Simulation summary

- NaCl-type lanthanum mononitride: MS-B86bl volume 19 Å³/atom; vs measured: volume 18.50 Å³/atom (diffraction)
- rhombohedral CrTiF6 [R-3]: HSE06 largest spin moment on one atom 2.958 μB
- hexagonal sodium metagallate (NaGaO2) [P6_3/mmc]: PBEsol computed band gap 1.2 eV
- tetragonal Pd8Ag [I4/mmm]: PET-OMat-S (machine-learned potential) lowest optical phonon at the zone centre (negative if imaginary) -35.11 cm⁻¹
- CuAu-type copper indium disulfide, +1.6% biaxial strain in the (001) plane, other dimensions held: PBE0 computed smallest direct gap 1.156 eV, median energy of the optical transitions 5.736 eV; vs measured: unstrained CuInS2 (chalcopyrite, I-42d): band gap 1.53 eV (single crystal, 300 K, spectroscopic ellipsometry)
- tetragonal La5TlSe4 [I4/m]: SG4 density of states within about 0.2 eV of the Fermi level 0.480 states/eV per atom
- monoclinic Sc5Ni [C2/m]: PET-OMat-S (machine-learned potential) formation energy -0.1 eV/atom
- rhombohedral Ga2SeS [R3m], R3m order with 50% unlike pairs: PBEsol+D3(BJ) computed band gap 1.2 eV
- LaLuO3 [Pnma], -2.4% biaxial strain in the (100) plane: r2SCAN longest distance from O to its first shell of neighbours 2.513 Å, strain normal to the (100) plane 2.097 %
- orthorhombic MgCoGaO4 [Imma]: r2SCAN density 5.329 g/cm³, mean distance to the nearest neighbour 1.892 Å, lattice constant a 5.721 Å, lattice constant b 5.789 Å, lattice constant c 8.165 Å, mean distance from the Co site to its 6 nearest neighbours 1.939 Å
- tetragonal Sr2RhFeSi2 [P-4m2]: SevenNet-l3i5 (machine-learned potential) volume 26 Å³/atom
- rhombohedral LaF2I [R-3m]: HSE06+D3 computed band gap 4.8 eV
- rhombohedral InB4N2P3 [R3m]: BEEF-vdW density of states within about 0.2 eV of the Fermi level 0.120 states/eV per atom
- Ba4Mo2SO7 [C2/m]: PBEsol volume 16 Å³/atom
- trigonal CdHgZn4O6 [P3m1]: HSE06 computed smallest direct gap 0.547 eV
- trigonal Nb2TiWC4 [P3m1]: HSE06 density of states within about 0.2 eV of the Fermi level 0.441 states/eV per atom
- Mo2TaNbAs6 [Cm], at 3 GPa: HISS computed band gap 0.0 eV
- cubic Ba2IrZnO6 [Fm-3m]: PBEsol density of states within about 0.2 eV of the Fermi level 0.395 states/eV per atom, spin polarisation near the Fermi level 34.38 %, shear modulus (Hill average) 61.75 GPa, Young's modulus (Hill average) 161.8 GPa, elastic constant C11 201.9 GPa, elastic constant C12 111.8 GPa
- monoclinic Mg2SnZnO4 [P2/m]: PBEsol volume 11 Å³/atom
- monoclinic CoRuAs2 [P2_1/m]: PET-OMat-S (machine-learned potential) lowest optical phonon at the zone centre (negative if imaginary) 110.3 cm⁻¹
- tetragonal Fe2CoAlC [P4/mmm], at 3 GPa: LDA net magnetic moment 0.1 μB/atom
- Ga4P3As [I-42m], on the lattice of Ga4P3Sb: optB88-vdW computed smallest direct gap 0.959 eV
- AgAlS2 [P3m1], +0.5% uniaxial strain along [11-20]: HSE06 volume 18 Å³/atom; vs measured: unstrained AgAlS2 (P3m1): volume 18.14 Å³/atom (diffraction)
- trigonal AgCuF6 [P312]: PET-MAD-S 1.6 (machine-learned potential) shear modulus (Hill average) 22.08 GPa, Young's modulus (Hill average) 59.77 GPa, elastic constant C11 91.24 GPa, elastic constant C12 45.11 GPa, elastic constant C13 57.03 GPa, elastic constant C33 124.5 GPa
- orthorhombic CuCo2Sn2 [Pmma]: LDA density of states within about 0.2 eV of the Fermi level 0.770 states/eV per atom, spin polarisation near the Fermi level -6.92 %, largest spin moment on one atom 0.119 μB
- Zn4N [Pm-3m]: r2SCAN density of states within about 0.2 eV of the Fermi level 0.302 states/eV per atom
- cubic Pb2CoNbO6 [Fm-3m]: HSE06 volume 12 Å³/atom
- cubic Fe13Sn3 [Pm-3m]: PBEsol lattice constant a 5.853 Å, density 8.961 g/cm³, mean distance to the nearest neighbour 2.467 Å
- L12 lanthanum tristannide [Pm-3m]: r2SCAN volume 28 Å³/atom; vs measured: volume 27.34 Å³/atom (diffraction)
- tetragonal LiCa2RuO6 [I4/m], +1.6% uniaxial strain along [110]: r2SCAN lattice constant c 7.843 Å, density 4.266 g/cm³, mean distance to the nearest neighbour 1.990 Å, shortest distance from Ca to its first shell of neighbours 2.395 Å, longest distance from Ca to its first shell of neighbours 2.661 Å, mean transverse strain -0.436 %
- orthorhombic Rb2TaNbO6 [Imm2], +2.25% shear strain between [010] and [100]: TASK (remark: doubtful) hole mass (harmonic mean over directions) 1.700 m_e
- cubic Rb2TlAuH6 [Fm-3m]: PET-MAD-S 1.6 (machine-learned potential) formation energy 0.0 eV/atom